DFT results

cubic cesium telluride (Cs2Te) [Fm-3m, no. 225] by HSE06 → calculated least direct gap 2.99 eV; vs experiment: Cs2Te (Pnma): band gap = 3.3 eV
triclinic aluminum selenide (Al2Se3) [P1, no. 1] by HSEsol → volume 24.6 Å³ per atom; vs experiment: Al2Se3 (Cc): volume = 24.63 Å³/atom (diffraction)
ReF4 [Cmce] by r2SCAN → volume 13.0 Å³ per atom
hexagonal LuPS2Zn2 [P63mc, no. 186] by r2SCAN+rVV10 → volume 20.0 Å³ per atom
MnF2 [Fd-3m] by r2SCAN+U → lead of parallel spins over the best other order -29.6 meV per magnetic atom
zircon-type CrO4Pr by r2SCAN+U (remark: 4f moments left out) → largest atomic moment 0.75 μB, magnetisation 0.00 T, lead of parallel spins over the best other order -10 meV per magnetic atom
La3Zr2N5I2 [I4/mmm] by r2SCAN → magnetic moment 0.00 μB per atom
triclinic lithium iron fluoride (LiFeF4) [P-1, no. 2] by r2SCAN+U → largest atomic moment 4.07 μB, magnetisation 0.29 T, lead of parallel spins over the best other order -71 meV per magnetic atom